First-principles data

DFT-PBEsol gives cubic barium disilicide (-1.5% biaxial strain in the (001) plane) an energy relative to the unstrained cell of 3.320 meV/atom and a mean in-plane stress, positive in tension of -1.399 GPa.
DFT-r2SCAN predicts that orthorhombic Pt$_2$Ni$_3$Fe$_4$ in Imm2, no. 44 has a volume of 12.5 Å³/atom.
HSE12s gives monoclinic PtFe$_3$ in P2/m, no. 10 a density of states within about 0.2 eV of the Fermi level of 0.269 states/eV per atom, a spin polarisation near the Fermi level of -26.86 % and a largest spin moment on one atom of 3.277 μB. Experiment gives PtFe3 (Pm-3m) an ordered moment of 2.7 μB (for Fe).
DFT-PBEsol predicts that orthorhombic Pd$_3$PtNb$_2$ in Pmm2, no. 25 (-1.5% biaxial strain in the (100) plane) has a density of states within about 0.2 eV of the Fermi level of 0.622 states/eV per atom, an energy relative to the unstrained cell of 8.972 meV/atom and a mean in-plane stress, positive in tension of -6.139 GPa.
DFT-PBEsol gives orthorhombic Ag$_2$GeSSe$_2$ in Cmc2$_1$, no. 36 (-1.2% biaxial strain in the (001) plane) a density of states within about 0.4 eV of the Fermi level of 0.100 states/eV per atom, an energy relative to the unstrained cell of 1.909 meV/atom and a mean in-plane stress, positive in tension of -1.027 GPa.
DFT-HSE06 predicts that trigonal PtZnF$_6$ in P$\bar{3}$1c, no. 163 has a computed smallest direct gap of 4.338 eV.
DFT-HSE06 predicts that monoclinic C$_6$H$_8$I$_2$N$_2$Ni in P2/c, no. 13 has a computed band gap of 2.85 eV.
DFT-PBEsol predicts that tetragonal CoUP$_2$ in I4/mmm, no. 139 has a bulk modulus of 146 GPa.